DFT results

| Crystal | Space group | Case | Theory | Remark | Result | experiment |
|---|---|---|---|---|---|---|
| Cu₂In₂Te₃S | #5 | - | DFT-r2SCAN | - | transverse elastic wave velocity in the polycrystal 2.000 km/s; θD^el 220.0 K | - |
| MnSi₂ | #123 | - | DFT-PBEsol | - | bulk modulus 187 GPa | - |
| Sr2Ag | Pnnm | - | WC | - | density of states within about 0.2 eV of the Fermi energy 0.683 states/eV per atom | - |
| Zr₂TiSi₆ | #21 | - | DFT-PBEsol | - | lowest optical phonon frequency at Γ (imaginary shown as negative) 130.6 cm⁻¹; EPC constant λ 0.424; electronic mean free path ℓ at 300 K 6.718 nm | - |
| HfPbGe₂O₈ | #47 | - | GW (G0W0@PBEsol) | - | calculated lowest direct bandgap 1.610 eV | - |
| MgZrN2 | Pnma | - | DFT-r2SCAN | - | V/N 13.3 Å³/atom | - |
| Sr₃P₂ | #164 | - | r2SCAN+D4 | doubtful: it includes the strain energy of another functional's geometry | E_form -1.23 eV atom⁻¹ | Sr3P2 (phase not stated): formation enthalpy -152 kcal/mol (298 K) |
| Ca₄NPSe | #63 | - | DFT-PBEsol | - | transverse elastic wave velocity in the polycrystal 3.702 km/s; θD^el 434.1 K | - |
| Ca₂Ag₃Ga | #8 | - | DFT-PBEsol | - | vL (polycrystal) 3.731 km/s; transverse elastic wave velocity in the polycrystal 1.765 km/s; θD^el 211.7 K | - |
| SrAg₂In | #216 | - | DFT-PBEsol | - | density of states within about 0.2 eV of the Fermi energy 0.608 states/eV per atom; elastic stiffness coefficient c11 50.45 GPa; elastic stiffness coefficient c12 51.93 GPa; elastic stiffness coefficient c44 -10.73 GPa; ħω_p (directional average) 5.387 eV; direction-averaged ρλ 11.84 10⁻¹⁶ Ω m² | - |
| Ag2AlBO4 | I-4 | - | DD-r2SCANH+SOC | - | calculated band gap 3.43 eV | - |
| VB2 | R-3m | - | HSE12s+SOC | - | V/N 8.1 Å³/atom | VB2 (P6/mmm): volume 7.93 Å³/atom (295 K, diffraction) |
| In3GaN3Sb | Pm | - | DFT-r2SCAN | - | E_form 0.12 eV atom⁻¹ | - |
| Ta₈MnMo | #2 | at 10 GPa | DFT-PBEsol | - | lowest optical phonon frequency at Γ (imaginary shown as negative) 115.5 cm⁻¹ | - |
| Y₃Sc₂InN₆ | #12 | +2.4% uniaxial strain along [010] | TPSSh | - | calculated band gap 1.33 eV | - |
| ScInAl2N4 | P-4m2 | - | vdW-DF-cx | - | V/N 12.7 Å³/atom | - |
| Ca₂InGaN₂ | #99 | at 3 GPa | HISS | - | V/N 16.4 Å³/atom | - |
| InAlTe₂ | #140 | - | DFT-PBEsol | without LO-TO splitting | highest Γ-point phonon frequency 329 cm⁻¹ | - |
| Ba₂As | #139 | - | DFT-r2SCAN | - | V/N 38.0 Å³/atom | volume 38.07 Å³/atom (diffraction) |
| TaNb₇Mo₄ | #139 | - | DFT-r2SCAN | - | crystallographic density Dx 9.828 g/cc; ⟨dNN⟩ 2.789 Å; lattice parameter a 4.574 Å; lattice parameter c 19.62 Å; average nearest-neighbor distance around Ta (CN = 8) 2.862 Å; average nearest-neighbor distance around Nb (CN = 8) 2.819 Å | - |
| NbMo₂Si₆ | #21 | -2% biaxial strain in the (001) plane | DFT-r2SCAN | - | lattice parameter a 4.589 Å; b lattice parameter 7.893 Å; lattice parameter c 6.598 Å; crystallographic density Dx 6.300 g/cc; ⟨dNN⟩ 2.548 Å; minimum first-shell distance around Nb 2.586 Å | - |
| Cs₄HCl₂Br | #10 | - | PET-OMAD-S+D3(BJ) (machine-learned potential) | without LO-TO splitting | highest Γ-point phonon frequency 477 cm⁻¹ | - |
| BeAu₂SiTe₄ | #82 | - | DFT-PBEsol | doubtful: the gap is so narrow that the bands may be inverted | harmonic mean of the directional hole effective masses 0.070 m0 | - |
| SrPb5Te6 | C2/m | on the lattice of SrCa5Te6 | B1WC | - | calculated lowest direct bandgap 1.542 eV | - |
| Nb3CrC4 | Pm-3m | +1% biaxial strain in the (001) plane | LAK | - | magnetic moment per atom 0.30 μB per atom | - |
| Ga₂Al₄N₃As₃ | #25 | - | DFT-PBEsol | - | lowest optical phonon frequency at Γ (imaginary shown as negative) 54.49 cm⁻¹ | - |
| AlBAs₂ | #31 | - | AM05 | - | V/N 17.9 Å³/atom | - |
| ScTa2Ru3 | P4/mmm | - | DFT-PBEsol | - | density of states within about 0.2 eV of the Fermi energy 0.683 states/eV per atom; polycrystalline shear modulus in the Voigt-Reuss-Hill approximation 84.57 GPa; Young's modulus E in the Hill approximation 225.3 GPa; elastic stiffness coefficient c11 328.8 GPa; elastic stiffness coefficient c12 184.6 GPa; elastic stiffness coefficient c13 164.8 GPa | - |
| CsCaI₃ | #63 | on the lattice of CsPbI3 | RS-DDH | - | calculated lowest direct bandgap 5.773 eV | - |
| Ruddlesden-Popper Ba2ZrO4 | I4/mmm | at 12 GPa | r2SCAN+D3(BJ) | - | lowest optical phonon frequency at Γ (imaginary shown as negative) 105.4 cm⁻¹; direction-averaged optical dielectric constant 4.247; directionally averaged long-wavelength refractive index 2.061; refractive index difference ne − no 0.047 | - |
| W4Se5Te3 | P3m1 | +2% uniaxial strain along [1-100] | r2SCAN+rVV10 | - | strain averaged over the two transverse directions -0.360 % | - |
| CsNaCrCl₆ | #149 | - | DFT-PBEsol | - | V/N 31.9 Å³/atom | - |